Computed values

r2SCAN+D3(BJ) run on AlB6N7 in Fmm2 finished: volume = 9.4 Å³/atom
MACE-MPA-0+D3(BJ) (machine-learned potential) run on thortveitite-type Zn2V2O7, -3.6% uniaxial strain along [100] finished: volume = 12.4 Å³/atom [measured: unstrained Zn2V2O7 (C2/m): volume = 12.71 Å³/atom (diffraction)]
r²SCAN run on Hf3SnO8 in P-4m2 finished: volume = 11.1 Å³/atom
AM05 run on ordered AlP0.25As0.75 in R3m finished: volume = 22.4 Å³/atom
PBE run on AgTlSe in Pnma finished: volume = 25.4 Å³/atom [measured: volume = 25.11 Å³/atom (diffraction)]
EAM (force field) run on WFe in Cmmm finished: volume = 13.8 Å³/atom
PBE+D3(BJ) run on chalcopyrite CdGeAs2 in I-42d finished: volume = 25.5 Å³/atom
LDA run on Rb2PbClF6 in Fm-3m finished: volume = 19.5 Å³/atom
LDA run on BiSb3Te6 in R3m, -4.5% biaxial strain in the (0001) plane finished: volume = 30.5 Å³/atom
PBE run on ordered Mg0.5Zn0.5S in P3m1 finished: volume = 21.6 Å³/atom
PBEsol run on ilmenite LiNbO3, +2.4% biaxial strain in the (0001) plane finished: volume = 11.5 Å³/atom [measured: unstrained LiNbO3 (R-3): volume = 11.26 Å³/atom (diffraction)]
PBE+D3(BJ) run on ordered InSe0.5S0.5 in P-3m1 finished: volume = 27.9 Å³/atom
SevenNet-l3i5 (machine-learned potential) run on Na3Cr3GeO8 in P2/m finished: volume = 11.4 Å³/atom
MACE-MPA-0 (machine-learned potential) run on PtNiCu2 in R3m, +1% biaxial strain in the (10-10) plane finished: volume = 13.1 Å³/atom
BLYP run on tetragonal perovskite SrZrO3, +0.8% uniaxial strain along [001] finished: volume = 14.7 Å³/atom [measured: unstrained SrZrO3 (Pnma): volume = 13.79 Å³/atom (diffraction)]
MACE-MPA-0 (machine-learned potential) run on ordered Mg0.5Zn0.5O in R-3m, -1% uniaxial strain along [11-20] finished: volume = 9.9 Å³/atom